PBE run on B2C2Y (space group P4/mbm) finished: formation energy per atom = -0.51 eV per atom
WC run on silver aluminum ditelluride (space group I-42d) (remark: doubtful: it includes the strain energy of another functional's geometry) finished: formation energy per atom = -0.29 eV per atom
PET-OMAD-S (machine-learned potential) run on AlGaIn4P6 (space group P1) finished: formation energy per atom = -0.28 eV per atom
LDA run on GeSiO4 (space group Pmn21) (remark: doubtful: it includes the strain energy of another functional's geometry) finished: formation energy per atom = -2.57 eV per atom
LDA run on epsilon-indium(II) selenide (remark: doubtful: it includes the strain energy of another functional's geometry) finished: formation energy per atom = -0.46 eV per atom; vs experiment: InSe (phase not stated): formation enthalpy -28.2 kcal/mol (298 K, combustion calorimetry)
r2SCAN run on AlInN3Y (space group Cm) finished: formation energy per atom = -1.09 eV per atom
r2SCAN run on rutile TiO2 (space group P42/mnm) (remark: doubtful: it includes the strain energy of another functional's geometry) finished: formation energy per atom = -3.36 eV per atom; vs experiment: formation enthalpy -218 kcal/mol (rutile, 298 K)
PBE+D3(BJ) run on NbMo2ReS8 (space group Pm), sheet, 1 layer finished: formation energy per atom = -0.90 eV per atom
PBE run on Mo3RuSi4 (space group P-6m2) (remark: doubtful: it includes the strain energy of another functional's geometry) finished: formation energy per atom = -0.34 eV per atom
PBE run on disilver sulfide (space group Cmcm) (remark: doubtful: it includes the strain energy of another functional's geometry) finished: formation energy per atom = -0.04 eV per atom; vs experiment: Ag2S (α, orthorhombic, P21/c): formation enthalpy -32.6 kJ/mol (298 K)
PBE run on HP3-silicon(IV) sulfide finished: formation energy per atom = -0.64 eV per atom; vs experiment: SiS2 (Ibam): formation enthalpy -250 kJ/mol, or -0.88 eV/atom (298 K, thermochemical tables)
PET-MAD-S 1.6+D3(BJ) (machine-learned potential) run on BiSbTe3 (space group R3m) finished: formation energy per atom = -0.22 eV per atom
PBE run on GePdPtSi (space group P21/m) (remark: doubtful: it includes the strain energy of another functional's geometry) finished: formation energy per atom = -0.52 eV per atom
PBEsol run on beta-trigermanium tetranitride finished: formation energy per atom = -0.14 eV per atom; vs experiment: Ge3N4 (phase not stated): formation enthalpy -68.2 kJ/mol (298 K)
PBEsol run on thortveitite-type indium pyrosilicate (remark: doubtful: it includes the strain energy of another functional's geometry) finished: formation energy per atom = -2.27 eV per atom
SevenNet-0 (machine-learned potential) run on CGe2Si3 (space group P3m1) finished: formation energy per atom = 0.26 eV per atom